CdI2-type PdTe2 (-3% biaxial strain in the (10-10) plane) was studied in hybrid DFT (HSE06), where its average volume per atom equals 23.6 A^3/atom. Experimentally, unstrained PdTe2 (P-3m1) has a volume of 23.90 Å³/atom (113 K, diffraction).